Within SevenNet-0 (machine-learned potential), rhombohedral Cd2Ge2N3Cl3 in No. 146 (remark: without LO-TO splitting) is found to have a highest Γ-point phonon frequency of 709 1/cm.
Within SevenNet-l3i5 (machine-learned potential), ZrMoN2 in P-3m1 (at 7.5 GPa) is found to have a V/N of 11 Å3/atom.
Within SevenNet-0 (machine-learned potential), trigonal CdHgZn2S4 in No. 156 (biaxially strained by +2.4% in the (0001) plane, cell otherwise fixed) is found to have a lowest zone-centre optic mode frequency (negative when imaginary) of 32.01 1/cm.
hexagonal FeRhGe in No. 189 (+2.25% shear, axes [11-20] and [1-100]) was studied in GGA-PBEsol, where its near-Fermi-level density of states (DOS, window half-width ≈ 0.2 eV) equals 0.710 states/eV per atom, its spin polarisation near the Fermi level equals -61.28 %, its largest on-site spin moment equals 2.677 μ_B, its strain-induced change in total energy equals 1.173 meV per atom and its shearing stress equals 1.186 GPa.
monoclinic ordered Hf0.5Zr0.5O2 in No. 7 (-0.8% biaxial strain parallel to (001)) was studied in PET-OMAD-S (machine-learned potential), where its V/N equals 11 Å3/atom.
cubic Ba2AlTaO6 in No. 225 was studied in MACE-MPA-0 (machine-learned potential), where its polycrystalline longitudinal sound velocity equals 6.214 km s⁻¹, its transverse sound velocity v_t of the polycrystalline aggregate equals 3.560 km s⁻¹ and its elastic-constant Debye temperature T_D equals 500.3 K.
Within r2SCAN meta-GGA, Mg14AgSb in P-6m2 (+1% uniaxial strain along [0001]) is found to have a mean strain normal to the load axis of -0.165 %.
cubic Sn7C in No. 215 was studied in GGA-PBEsol, where its near-Fermi-level density of states (DOS, window half-width ≈ 0.2 eV) equals 0.342 states/eV per atom.
trigonal NaLi2H3 in No. 164 (-2% [11-20] uniaxial strain) was studied in HSE06 hybrid DFT, where its calculated energy band gap equals 4.7 eV.
cubic BeLa3PS4 in No. 215 (+1.2% biaxial strain parallel to (111)) was studied in GGA-PBEsol, where its strain-induced change in total energy equals 2.578 meV per atom and its ⟨σ_∥⟩ (tension positive) equals 1.419 GPa.
rhombohedral Ca2NBr in No. 166 (+0.75% biaxial strain parallel to (0001)) was studied in GGA-PBEsol, where its strain-induced change in total energy equals 1.021 meV per atom and its ⟨σ_∥⟩ (tension positive) equals 1.091 GPa.
orthorhombic ordered Sn0.25Si0.75O2 in No. 65 (+1.2% [100] uniaxial strain) was studied in revPBE+D3(BJ), where its calculated energy band gap equals 3.4 eV.
InGaY2N4 in Pm was studied in DFT-LDA, where its calculated energy band gap equals 0.7 eV.
hexagonal HfSiC2 in No. 186 (under 7.5 GPa) was studied in PET-OMAD-S (machine-learned potential), where its V/N equals 13 Å3/atom.
hafnon (HfSiO4) (+2.4% [100] uniaxial strain) was studied in PET-MAD-S 1.6 (machine-learned potential), where its lowest zone-centre optic mode frequency (negative when imaginary) equals 146.4 1/cm.
Within HSE06@PBE, NaLiNb2O6 in Cmmm is found to have a calculated E_g (direct) of 3.988 eV.
orthorhombic YHf2Nb in No. 25 was studied in r2SCAN meta-GGA, where its E_form equals 0.2 eV per atom.
cubic ZnSb2 in No. 205 was studied in GGA-PBE (remark: without LO-TO splitting), where its highest Γ-point phonon frequency equals 162 1/cm.
Within GGA-PBEsol, cubic ScZrMo4 in No. 216 (under 10 GPa) is found to have a lattice parameter a of 7.395 angstrom, a crystallographic density D_x of 8.540 g/cm3, an avg. NN distance r_NN of 2.763 angstrom and a mean bond length between the Sc site and its 16 nearest neighbours of 3.100 angstrom.
NaZn2Ge2 in I4/mmm (+1% uniaxial strain along [001]) was studied in GGA-PBEsol, where its near-Fermi-level density of states (DOS, window half-width ≈ 0.2 eV) equals 0.191 states/eV per atom, its strain-induced change in total energy equals 0.626 meV per atom and its applied uniaxial stress (σ > 0 for tension) equals 1.187 GPa.
A sheet of InBiPBr (under an in-plane biaxial strain of +4%) was studied in DFT-LDA, where its lowest zone-centre optic mode frequency (negative when imaginary) equals 59.31 1/cm.
monoclinic ordered In0.75Ga0.25N in No. 6 (-1.5% biaxial strain parallel to (001)) was studied in DFT-LDA (remark: doubtful: the gap is so narrow that the bands may be crossed or inverted), where its calculated E_g (direct) equals 0.142 eV.
Within GGA-PBE, rutile VO2 is found to have a near-Fermi-level density of states (DOS, window half-width ≈ 0.2 eV) of 0.512 states/eV per atom and a spin polarisation near the Fermi level of 96.41 %.
hexagonal Sc2YAlO6 in No. 187 was studied in SevenNet-l3i5 (machine-learned potential), where its lowest zone-centre optic mode frequency (negative when imaginary) equals -133.9 1/cm.
Within EAM (force field), orthorhombic Co2NiAg in No. 25 is found to have a V/N of 13 Å3/atom.
orthorhombic AgFeO2 in No. 63 (+2% [100] uniaxial strain) was studied in GGA-PBE, where its total magnetic moment per atom equals 0.0 μ_B/atom.
Within AM05, Ag in Fm-3m is found to have a mean Fermi velocity ⟨v_F⟩ of 14.11 10⁵ m/s.
Within r2SCAN meta-GGA, CaF2-type NiSi2 is found to have a V/N of 13 Å3/atom. Experimentally, NiSi2 (Fm-3m) has a volume of 13.17 Å³/atom (diffraction).
Within PET-MAD-S 1.6 (machine-learned potential), rhombohedral CdMg4S3Se2 in No. 160 is found to have a G_H of 18.46 GPa, a Hill-averaged Young's modulus of 49.68 GPa, a C11 of 80.36 GPa, a C12 of 44.42 GPa, a C13 of 35.88 GPa and a C33 of 90.49 GPa.
orthorhombic GaAlPSb in No. 25 was studied in PET-OMat-S (machine-learned potential), where its E_form equals -0.3 eV per atom.
Within HSE06@PBE, monoclinic Cs2AlGaS4 in No. 5 (+2.4% biaxial strain parallel to (001)) is found to have a calculated energy band gap of 4.2 eV.
Within DFT-LDA, SiGe in Pmma is found to have a lowest zone-centre optic mode frequency (negative when imaginary) of 94.20 1/cm.